K2MgCrF6 [I4/mmm, #139], at 10 GPa | DFT-PBE | cell length a 5.503 Å | unit-cell edge length c 8.330 Å | density ρ 3.535 g/cm³ | mean NN distance 2.098 Å | shortest Mg–neighbor distance in the first coordination shell 1.921 Å | longest Mg–X distance (X = first-shell neighbor) 1.937 Å
Ag4FeCo3O8 [R-3m, #166] | PBE+U | cell length a 5.817 Å | unit-cell edge length c 17.99 Å
YbZnS2 [R-3m, #166], at 8 GPa | DFT-PBE | cell length a 3.723 Å | unit-cell edge length c 17.74 Å | density ρ 7.076 g/cm³ | mean NN distance 2.569 Å | shortest Zn–neighbor distance in the first coordination shell 2.527 Å | longest Zn–X distance (X = first-shell neighbor) 2.527 Å
2H-SnS2 [P-3m1, #164], -1% biaxial strain in the (0001) plane | PBE+D3(BJ) | cell length a 3.633 Å | unit-cell edge length c 5.829 Å | density ρ 4.556 g/cm³ | mean NN distance 2.574 Å | shortest Sn–neighbor distance in the first coordination shell 2.574 Å | longest Sn–X distance (X = first-shell neighbor) 2.574 Å [measured: unstrained SnS2 (CdI2 type, P-3m1): a = 3.646, c = 5.88 Å; unstrained SnS2 (berndtite, P-3m1): density 4.5 g/cm³ (synthetic)]
RuCo2NiSi8 [C2/m, #12], at 6 GPa | DFT-PBE | cell length a 12.71 Å | cell parameter along the b axis 3.777 Å | unit-cell edge length c 6.620 Å | density ρ 5.322 g/cm³ | mean NN distance 2.300 Å | shortest Ni–neighbor distance in the first coordination shell 2.312 Å
RbNiAsO4 [R-3, #148] | PBE+U | cell length a 5.094 Å | unit-cell edge length c 29.98 Å
Mg14CuCoO16 [P4/mmm, #123] | DFT-PBEsol | cell length a 8.437 Å | unit-cell edge length c 4.179 Å | density ρ 4.012 g/cm³ | mean NN distance 2.082 Å | shortest Co–neighbor distance in the first coordination shell 2.089 Å | longest Co–X distance (X = first-shell neighbor) 2.093 Å
L12 Ni3Pd, spins ferromagnetic | DFT-PBE | cell length a 3.644 Å | density ρ 9.691 g/cm³ | mean NN distance 2.577 Å
Ge4S2SeTe [Pm], Pm order with 22% unlike pairs | rev-vdW-DF2 | cell length a 4.443 Å | cell parameter along the b axis 3.873 Å | unit-cell edge length c 10.89 Å | density ρ 4.972 g/cm³ | mean NN distance 2.532 Å
Ni4SiGe3 [Pmn21], +1% uniaxial strain along [001] | DFT (LDA) | cell length a 3.348 Å | cell parameter along the b axis 10.47 Å | unit-cell edge length c 5.693 Å | density ρ 7.996 g/cm³ | mean NN distance 2.287 Å | shortest Ni–neighbor distance in the first coordination shell 2.242 Å
zinc-blende GaN [F-43m], -1.5% uniaxial strain along [111] | DFT-PBE | cell length a 4.535 Å | density ρ 5.965 g/cm³ | mean NN distance 1.954 Å | shortest Ga–neighbor distance in the first coordination shell 1.954 Å | longest Ga–X distance (X = first-shell neighbor) 1.967 Å | mean strain normal to the load axis 0.266 % [measured: unstrained GaN (zincblende, F-43m): a = 4.503 Å (300 K), density 6.095 g/cm³]
RuNiSi2 [P21], +0.8% biaxial strain in the (100) plane | DFT (LDA) | cell length a 4.503 Å | cell parameter along the b axis 4.616 Å | unit-cell edge length c 4.575 Å | density ρ 7.541 g/cm³ | mean NN distance 2.359 Å | shortest Si–neighbor distance in the first coordination shell 2.347 Å
boehmite (HAlO2) [Cmc21, #36], +0.8% biaxial strain in the (010) plane | PBE+D3(BJ) | cell length a 2.898 Å | cell parameter along the b axis 11.85 Å | unit-cell edge length c 3.750 Å | density ρ 3.093 g/cm³ | mean NN distance 1.457 Å | shortest O–neighbor distance in the first coordination shell 1.013 Å [measured: HAlO2 (Cmc21): a = 2.876, b = 12.24, c = 3.709 Å (diffraction, on the paper's own axes); unstrained HAlO2 (phase not stated): density 3.014 g/cm³]
SnSi3C2Ge2 [Pmm2, #25], -2.4% biaxial strain in the (100) plane | DFT-PBEsol | cell length a 3.862 Å | cell parameter along the b axis 6.298 Å | unit-cell edge length c 5.218 Å | density ρ 4.870 g/cm³ | mean NN distance 2.062 Å | shortest C–neighbor distance in the first coordination shell 1.875 Å
AlB5N6 [P-62m, #189], +1.5% biaxial strain in the (0001) plane | PBE+D3(BJ) | cell length a 4.596 Å | unit-cell edge length c 6.365 Å | density ρ 2.354 g/cm³ | mean NN distance 1.508 Å | shortest B–neighbor distance in the first coordination shell 1.432 Å | longest B–X distance (X = first-shell neighbor) 1.543 Å
Ti4Nb4Si5Ge3 [Pm], -1.5% uniaxial strain along [100] | DFT-PBEsol | cell length a 8.672 Å | cell parameter along the b axis 3.568 Å | unit-cell edge length c 8.879 Å | density ρ 6.248 g/cm³ | mean NN distance 2.568 Å | shortest Ge–neighbor distance in the first coordination shell 2.527 Å
Cd2TiSnO6 [R3, #146], -1% biaxial strain in the (0001) plane | DFT-r2SCAN | cell length a 5.334 Å | unit-cell edge length c 15.12 Å | density ρ 6.518 g/cm³ | mean NN distance 2.021 Å | shortest Sn–neighbor distance in the first coordination shell 2.025 Å | longest Sn–X distance (X = first-shell neighbor) 2.116 Å
LiBiZr2O6 [Pmm2, #25] | DFT-PBEsol | cell length a 4.024 Å | cell parameter along the b axis 8.181 Å | unit-cell edge length c 4.256 Å | density ρ 5.859 g/cm³ | mean NN distance 2.057 Å
ZnCrFeO4 [Imma, #74] | PBE+U | cell length a 6.005 Å | cell parameter along the b axis 6.030 Å | unit-cell edge length c 8.493 Å
ScInAl2N4 [Pm, #6] | DFT-PBE | cell length a 5.439 Å | cell parameter along the b axis 3.323 Å | unit-cell edge length c 5.706 Å | density ρ 4.344 g/cm³ | mean NN distance 1.958 Å | ∠(a, c) of the conventional cell 90.05 degrees
In8Te3Se3S2 [Pm, #6] | r²SCAN+D3(BJ) | cell length a 7.081 Å | cell parameter along the b axis 4.104 Å | unit-cell edge length c 17.16 Å | density ρ 5.337 g/cm³ | mean NN distance 2.664 Å | ∠(a, c) of the conventional cell 90.68 degrees
WMo3N4 [P63mc, #186], at 2.5 GPa | DFT-r2SCAN | cell length a 5.712 Å | unit-cell edge length c 5.658 Å | density ρ 10.96 g/cm³ | mean NN distance 2.138 Å | shortest Mo–neighbor distance in the first coordination shell 2.164 Å | longest Mo–X distance (X = first-shell neighbor) 2.209 Å
MnNiP2S6 [C2, #5] | rev-vdW-DF2 | cell length a 5.883 Å | cell parameter along the b axis 10.20 Å | unit-cell edge length c 6.614 Å | density ρ 3.220 g/cm³ | mean NN distance 2.135 Å | ∠(a, c) of the conventional cell 107.0 degrees
Y6TaNbO14 [C2/m, #12], +0.75% biaxial strain in the (010) plane | DFT-PBE | cell length a 10.62 Å | cell parameter along the b axis 7.402 Å | unit-cell edge length c 7.565 Å | density ρ 5.761 g/cm³ | mean NN distance 2.104 Å | shortest Y–neighbor distance in the first coordination shell 2.199 Å
Al3As2Sb [I-4m2] | DFT-PBEsol | cell length a 4.135 Å | unit-cell edge length c 17.51 Å | density ρ 3.912 g/cm³ | mean NN distance 2.509 Å
MgCd2Zn3O6 [P3m1, #156] | DFT (LDA) | cell length a 3.271 Å | unit-cell edge length c 16.25 Å | density ρ 5.966 g/cm³ | mean NN distance 1.964 Å | longest O–X distance (X = first-shell neighbor) 2.165 Å
wurtzite CdTe | PBE+D3(BJ) | cell length a 4.601 Å | unit-cell edge length c 7.558 Å | density ρ 5.752 g/cm³ | mean NN distance 2.822 Å | minimum distance from Cd to any other atom 2.822 Å [measured: a = 4.57, c = 7.47 Å, density 5.9 g/cm³ (wurtzite, 300 K)]
In3GaBi4 [Pmm2, #25], +1.2% biaxial strain in the (100) plane | DFT-PBEsol | cell length a 4.775 Å | cell parameter along the b axis 9.789 Å | unit-cell edge length c 4.885 Å | density ρ 9.091 g/cm³ | mean NN distance 3.067 Å | shortest Bi–neighbor distance in the first coordination shell 3.032 Å
Cd3HgSTe3 [Pm] | DFT-PBEsol | cell length a 7.320 Å | cell parameter along the b axis 4.467 Å | unit-cell edge length c 7.729 Å | density ρ 6.260 g/cm³ | mean NN distance 2.663 Å | ∠(a, c) of the conventional cell 90.17 degrees
TiWSi4 [Amm2], -3.6% uniaxial strain along [001] | DFT-r2SCAN | cell length a 3.896 Å | cell parameter along the b axis 3.389 Å | unit-cell edge length c 12.43 Å | density ρ 6.962 g/cm³ | mean NN distance 2.549 Å | shortest Ti–neighbor distance in the first coordination shell 2.612 Å
KSn2Cl5 [I4/mcm, #140], at 4 GPa | DFT-PBE | cell length a 7.735 Å | unit-cell edge length c 13.06 Å | density ρ 3.858 g/cm³ | mean NN distance 2.771 Å | shortest K–neighbor distance in the first coordination shell 3.228 Å | longest K–X distance (X = first-shell neighbor) 3.264 Å
Mo2Ru5Co [Amm2], +2% biaxial strain in the (010) plane | DFT-PBE | cell length a 4.393 Å | cell parameter along the b axis 5.374 Å | unit-cell edge length c 9.613 Å | density ρ 11.06 g/cm³ | mean NN distance 2.664 Å | shortest Ru–neighbor distance in the first coordination shell 2.623 Å